First-principles data

compound	space group	system	method	remark	result	expt.
Ti5CN4	I4/m, No. 87	-	SCAN	-	density of states within about 0.2 eV of the Fermi level 0.374 states/eV per atom	-
CPb3	P-4m2, No. 115	biaxially strained by +1% in the (001) plane	PBE	-	density of states within about 0.2 eV of the Fermi level 0.550 states/eV per atom; mean Fermi velocity 6.457 10⁵ m/s; mean in-plane stress, positive in tension 0.594 GPa	-
GeSe	F-43m	-	LDA	-	density of states within about 0.2 eV of the Fermi level 0.185 states/eV per atom; mean Fermi velocity 3.264 10⁵ m/s	-
InBSF4	F-43m	-	PBE	doubtful	density of states within about 0.2 eV of the Fermi level 0.094 states/eV per atom	-
MnS	P63/mmc	-	LDA	doubtful	density of states within about 0.2 eV of the Fermi level 0.199 states/eV per atom	-
bcc Fe	Im-3m	at 4 GPa	PBE	-	density of states within about 0.2 eV of the Fermi level 0.939 states/eV per atom; mean Fermi velocity 3.986 10⁵ m/s; spin polarisation near the Fermi level 47.21 %; largest spin moment on one atom 2.256 μB; Drude plasma energy (mean over directions) 6.698 eV; resistivity times mean free path, ρλ (mean over directions) 5.452 10⁻¹⁶ Ω m²	Fe (Im-3m) at ambient pressure: plasma energy 4.09 eV (by Drude fit to optical constants); Fe (α, Im-3m) at ambient pressure: ordered moment 2.175 μB (for Fe, 300 K, spin moment)
CaLaSn6	P4/mmm, No. 123	biaxially strained by +2% in the (110) plane	SCAN	-	density of states within about 0.2 eV of the Fermi level 0.442 states/eV per atom	-
Co2HfSi2	I4/mmm	-	r2SCAN	-	density of states within about 0.2 eV of the Fermi level 0.439 states/eV per atom	-
fcc copper	-	-	PBE	-	density of states within about 0.2 eV of the Fermi level 0.298 states/eV per atom; mean Fermi velocity 10.91 10⁵ m/s; Drude plasma energy (mean over directions) 9.088 eV; resistivity times mean free path, ρλ (mean over directions) 6.534 10⁻¹⁶ Ω m²	plasma energy 8.4 eV (300 K, infrared Drude fit)
elemental bismuth-IV	-	-	PBE	-	density of states within about 0.2 eV of the Fermi level 0.540 states/eV per atom	-
tetragonal VIr	-	biaxially strained by +1.5% in the (001) plane	PBE	-	density of states within about 0.2 eV of the Fermi level 1.151 states/eV per atom; mean Fermi velocity 3.981 10⁵ m/s; mean in-plane stress, positive in tension 5.040 GPa	-
SiSn	Cm, No. 8	-	LDA	-	density of states within about 0.2 eV of the Fermi level 0.058 states/eV per atom	-
HfTi3Si2Ge2	Pm, No. 6	-1% [100] uniaxial strain	LDA	-	density of states within about 0.2 eV of the Fermi level 0.288 states/eV per atom	-
TaW4Mo3	Cmmm, No. 65	-1% [010] uniaxial strain	PBEsol	-	density of states within about 0.2 eV of the Fermi level 0.463 states/eV per atom; energy relative to the unstrained cell 1.745 meV/atom; uniaxial stress, positive in tension -3.500 GPa	-
HfSnP2Cl2	Pm	on the lattice of HfSnP2Br2	PBE+D3(BJ)	-	density of states within about 0.2 eV of the Fermi level 0.327 states/eV per atom	-
TiTa3Ru4	Cmmm, No. 65	-	LDA	-	density of states within about 0.2 eV of the Fermi level 0.923 states/eV per atom	-